First-principles data

Crystal  Symmetry  observed  Functional  High-frequency dielectric constant ε_∞ (r2SCAN)
CuC2N3  Cmcm  -  r2SCAN meta-GGA  4.40
Cs3MgTiBr9  P6322  -  r2SCAN meta-GGA  3.40
MgBe13Te14  P3  -  r2SCAN meta-GGA  6.72
Cs4Te2Se3S  P1  -  r2SCAN meta-GGA  5.42
TeSe2  C2  -  r2SCAN meta-GGA  15.87
Cd2ZnSe2S  Cmc21  -  r2SCAN meta-GGA  6.06
AgCl  P63/mmc  AgCl (Fm-3m): electronic permittivity = 4 (table mostly at 300 K)  r2SCAN meta-GGA  3.73
Be2AlF7  R-3  -  r2SCAN meta-GGA  1.72
Rb2AgAlSb2  Ibam  -  r2SCAN meta-GGA  8.63
Cs2Te3  Cmc21  -  r2SCAN meta-GGA  6.45
K4Ag2InAlAs4  I222  -  r2SCAN meta-GGA  8.02
WBSe3  R-3m  -  r2SCAN meta-GGA  9.97
PbSn2O6  P42/mnm  -  r2SCAN meta-GGA  4.99
orthorhombic CaTiO3  -  electronic permittivity = 5.7 (single crystal, infrared reflectivity fit)  r2SCAN meta-GGA  5.64
Ge(SeO3)2  P-3  -  r2SCAN meta-GGA  3.52
Cs3KHf2O6  P-1  -  r2SCAN meta-GGA  3.18